Simulation summary

[r2SCAN, of the electrons alone, at long wavelengths] SbSeI (Pnma): Δn = 0.918, index of refraction = 3.128
[G0W0 from r2SCAN] Li3HSe (Pm-3m): calculated minimum direct gap minus fundamental gap from G0W0, excluding exciton binding = 0.56 eV
[DFT-PBEsol] rhombohedral Al1 F6 Li3 (R3): calculated smallest direct band-gap energy Eg,dir = 8.37 eV
[DFT-PBEsol] orthorhombic Al2 Ba3 Ge2 (Immm): 300 K nanowire resistivity for a square cross section 8 nm on a side = 55.8 micro-ohm cm
[hybrid DFT (HSE06)] defect chalcopyrite HgGa2S4: average volume per atom = 23.1 Å³ per atom [experimental value: volume = 22.21 Å³/atom (diffraction)]
[DFT (r2SCAN)] tetragonal Au1 K3 Li2 (P4/nmm): average volume per atom = 45.8 Å³ per atom
[DFT (r2SCAN)] tetragonal B8 Ba3 S16 Sr1 (P422): average volume per atom = 21.1 Å³ per atom
[G0W0 from r2SCAN] rhombohedral K4 N3 P1 (R3), start: r²SCAN: minimum over k of Ec(k) − Ev(k) in r2SCAN-based G0W0 = 2.85 eV, energy of the minimum direct gap above Eg in r²SCAN-based G₀W₀ = 0.16 eV
[DFT (r2SCAN)] TiAl3-type Pd3Tl: logarithmic average phonon frequency ω_log in r2SCAN = 11.5 meV, twice the first moment of the Eliashberg function α²F(ω) = 24 meV²
[hybrid DFT (HSE06)] Na4BeAs2 (R-3m): calculated smallest direct band-gap energy Eg,dir = 1.42 eV
[r2SCAN+rVV10] orthorhombic In4 N2 Sr5 (Immm): average volume per atom = 26.4 Å³ per atom
[DFT (r2SCAN)] tetragonal Ag1 Th2 (I4/mmm): density = 10.95 g/cm3, cohesive energy (E_coh) = 4.92 eV atom⁻¹, Fermi-level density of states = 0.771 per eV per atom